ordered Cd₀.₅Hg₀.₅Br₂ (P4̄m2), -0.75% biaxial strain in the (001) plane by GW (G₀W₀@PBE) => calculated minimum direct energy gap 3.180 eV
W₅Co (Cmmm), at 5 GPa by PBEsol => magnetic moment 0.26 μ_B/atom
Ba2ScTaO6 (Pmm2), -3% uniaxial strain along [100] by PBEsol => strain energy per atom 12.46 meV atom⁻¹, stress along the uniaxial loading direction (positive for tension) -9.567 GPa
Al₂ScInN₄ (P2/m) by LDA => calculated Eg 1.76 eV
Pb3SiS8 (R-3m) by PET-OMAD-S (machine-learned potential) => elastic modulus C44 16.95 GPa, VRH Poisson's ratio 0.284, longitudinal sound velocity vl (polycrystalline) 3.215 km s⁻¹, transverse elastic wave velocity in the polycrystal 1.767 km s⁻¹, Debye temperature from elastic constants 205.4 K
PbSi₅ (P1̄) by PET-OMat-S (machine-learned potential) => incompressibility 68 GPa
NaTaO₃ (R3̄) by LDA => electron effective mass m* 1.91 m_e
Ti₄MoN₅ (C2/m), -1% biaxial strain in the (001) plane by PBE => calculated Eg 0.00 eV
ordered Ge₀.₅Sn₀.₅Se₂, two-dimensional (2D) nanosheet by WC => formation energy from the elements -0.24 eV/atom
MgCuP (Pnma), +3% shear strain between [100] and [001] by r2SCAN => strain energy per atom 2.494 meV atom⁻¹, σ_shear 1.815 GPa
IrRu₂Ni (P6̄m2) by PBE => ρ 14.05 g/cm^3, mean nearest-neighbour distance 2.602 angstrom, a 2.706 angstrom, unit cell dimension c 8.446 angstrom, mean distance d_avg of the 12 nearest atoms from the Ir site 2.691 angstrom
chalcopyrite CuInSe₂ (I4̄2d), -1% uniaxial strain along [001] by PBEsol => V/N 24.1 Å^3/atom; vs experiment: unstrained CuInSe2 (I-42d): volume 24.26 Å³/atom (diffraction)
VWN₂ (Amm2) by vdW-DF-cx => DOS within ~0.2 eV of EF 0.484 states/eV per atom
LaFeSi (P4/nmm), -4.5% uniaxial strain along [001], other dimensions held by PBEsol => DOS within ~0.2 eV of EF 0.843 states/eV per atom, strain energy per atom 10.23 meV atom⁻¹, stress along the uniaxial loading direction (positive for tension) -4.258 GPa
1T-TiSe2 (P-3m1) by r2SCAN+rVV10 => lowest optical phonon frequency at Γ (imaginary shown as negative) 143.4 cm⁻¹
CdZnSe2 (Cm), -1.6% biaxial strain in the (001) plane by PBEsol => longest Se bond length in the first coordination shell 2.636 angstrom, out-of-plane strain normal to (001) 1.712 %
WMo₃SeTe₇ (Pm), +2.4% biaxial strain in the (001) plane, other dimensions held by rev-vdW-DF2 => DOS within ~0.4 eV of EF 0.382 states/eV per atom, avg. in-plane stress (+ = tension) 3.784 GPa
Cu₂ZnSnSSe₃ (Cm), +3% biaxial strain in the (001) plane, other dimensions held by HSE06 => calculated minimum direct energy gap 0.562 eV; vs experiment: Cu2ZnSn(S0.25Se0.75)4 (alloy, kesterite, I-4): optical gap 1.1 eV (film, solar cell absorber, S/(S+Se) ratio by EDS, external quantum efficiency)
cubic PbTiO₃ by LDA => calculated minimum direct energy gap 1.641 eV
Mn₂VSbTe₅, two-dimensional (2D) nanosheet by PBEsol => magnetic moment 1.26 μ_B/atom
TiTaWCo₉ (P3m1), -2.4% uniaxial strain along [0001] by PET-OMat-S (machine-learned potential) => V/N 11.5 Å^3/atom
SiO₂ (C2/c), -3% uniaxial strain along [001] by BKS (force field) => V/N 12.9 Å^3/atom; vs experiment: unstrained SiO2 (C2/c): volume 17.22 Å³/atom (diffraction)
AgCuNiSn (Pmm2) by PBEsol => V/N 14.8 Å^3/atom
LaSbN₂I₂ (Pmm2), at 4 GPa by r2SCAN+rVV10 => calculated Eg 0.00 eV
Cu₄GaAsO₈ (I4̄m2) by AM05 => calculated Eg 0.00 eV
GeS, two-dimensional (2D) nanosheet by PBE => ionization potential (IP) 5.12 eV
Sc₂ZnSnO₆ (P6̄m2), at 2 GPa by HSE06 => calculated minimum direct energy gap 1.834 eV
NaCsGeCl6 (F-43m), +1.6% biaxial strain in the (110) plane by HSE06@PBE => calculated Eg 2.79 eV
PbI₂, two-dimensional (2D) nanosheet by r2SCAN => direction-averaged hole mass mh (harmonic mean) 1.268 m_e, mean 2D Young's modulus 14.40 N/m
YTaIBr₇ (P1) by SevenNet-l3i5+D3(BJ) (machine-learned potential) => Hill shear modulus 5.43 GPa, Hill Young's modulus EH 14.11 GPa, VRH Poisson's ratio 0.300
CdPb2SeTe2 (P3m1) by PBEsol => electron effective mass m* 0.43 m_e
ordered Zr₀.₅Ti₀.₅N (P4/mmm) by r2SCAN => V/N 10.9 Å^3/atom